Benchmark for zinc-blende ZnS (F-43m)

Bulk modulus. Calculations give 79.21 GPa with DFT-PBEsol, 75.9 GPa with PBE0, 86.53 GPa with DFT (LDA), 76.22 GPa with PBE+D3(BJ), 69.72 GPa with DFT-PBE, 76 GPa with LAK, 79 GPa with DFT (r2SCAN), 69.47 GPa with PET-OMat-S (machine-learned potential), 80.8 GPa with r2SCAN+D4, 69.85 GPa with SevenNet-l3i5 (machine-learned potential), 86.57 GPa with PBEsol+D3(BJ), 62 GPa with RPBE, 82 GPa with HSE06+D3 and 74.8 GPa with hybrid DFT (HSE06). Experiment gives 76.9 GPa (zincblende, experimental value quoted from literature), 75 GPa (zincblende) and 77.1 GPa.

Hole mobility at 300 K. Calculations give 47.63 cm²/(V s) with PBEsol on HSE06 bands + spin-orbit coupling. In the lab it is 10 cm²/(V s) (β, zincblende).

Poisson's ratio. Calculations give 0.327 with PBEsol+D3, 0.311 with PET-OMat-S+D3(BJ) (machine-learned potential), 0.3 with PBE0, 0.31 with PBE+D3, 0.312 with vdW-DF-cx, 0.295 with DFT-PBE, 0.32 with revPBE+D3, 0.288 with BEEF-vdW, 0.307 with r2SCAN+D3(BJ), 0.303 with optB88-vdW, 0.298 with hybrid DFT (HSE06), 0.31 with DFT-PBEsol, 0.302 with rVV10 and 0.312 with DFT (LDA). Experiment gives 0.29 (sphalerite, CVD material), 0.31 (sphalerite) and 0.32 (polycrystal, 298 K, multispectral grade, vapor deposited).